First-principles data

PET-OMAD-S+D3(BJ) (machine-learned potential) gives 4H-carborundum [P63mc, no. 186] (+3% equibiaxial strain in (0001)) a mean atomic volume of 11 Å3/atom. Experiment gives unstrained SiC (R3m) a volume of 10.36 Å³/atom (diffraction). HSE06@PBE predicts that hafnium(IV) sulfide (HfS2) [P42/nmc, no. 137] has a calculated minimum direct band gap of 1.717 eV. rev-vdW-DF2 predicts that Cd3SnSe2Te2 [P4mm, no. 99] (+3% equibiaxial strain in (001)) has a lattice strain perpendicular to the (001) planes of -1.539 %. GGA-PBE gives PbSiAs2 [R3m, no. 160] a formation enthalpy of 0.2 eV per atom.